Q: What does AM05 give for Al₂CuRh (Fm-3m)?
A: The mean atomic volume is 13.2 A^3/atom.

In experiments on KF (Fm-3m) at ambient pressure, the volume is 19.11 Å³/atom (diffraction).
Task: estimate the r2SCAN result for KF (Fm-3m) (at 8 GPa).
Answer: mean atomic volume 16.1 A^3/atom

Q: What does LDA give for GaO₆Sc₃ (R3)?
A: The mean atomic volume is 10.7 A^3/atom.

In experiments on unstrained BeO (P42/mnm), the volume is 6.97 Å³/atom (diffraction).
Q: What does PBE give for BeO (P42/mnm) (+1% biaxial strain in the (001) plane)?
A: The mean atomic volume is 7.4 A^3/atom.

Q: What does PET-OMAD-S (machine-learned potential) give for CdS₆Zn₅ (P3m1)?
A: The mean atomic volume is 20.1 A^3/atom.

In experiments on AgZn (Pm-3m), the volume is 15.72 Å³/atom (diffraction).
Q: What does MACE-MPA-0 (machine-learned potential) give for AgZn (P4/mmm) (started as Cmmm) (remark: doubtful)?
A: The mean atomic volume is 16.1 A^3/atom.

Q: What does r2SCAN give for BaHf₂O₆Sn (Pmm2) ((001)-plane biaxial strain: +1.6%)?
A: The mean atomic volume is 14.6 A^3/atom.

Measurements on unstrained GaN (P63mc) find a volume of 11.52 Å³/atom (diffraction).
Q: What does PET-MAD-S 1.6+D3(BJ) (machine-learned potential) give for wurtzite GaN (P63mc) (+1.2% biaxial strain in the (11-20) plane)?
A: The mean atomic volume is 11.5 A^3/atom.

Task: estimate the PET-OMat-S (machine-learned potential) result for AgTi₂ (I4/mmm).
Answer: mean atomic volume 17.3 A^3/atom

Task: estimate the Stillinger-Weber (force field) result for Cd4HgS5 (Imm2) (+2% biaxial strain in the (001) plane).
Answer: mean atomic volume 25.5 A^3/atom

Q: What does LDA give for Al3InAs4 (P-43m)?
A: The mean atomic volume is 23.5 A^3/atom.

Task: estimate the PBE result for AsNb₄P₃ (C2).
Answer: mean atomic volume 16.4 A^3/atom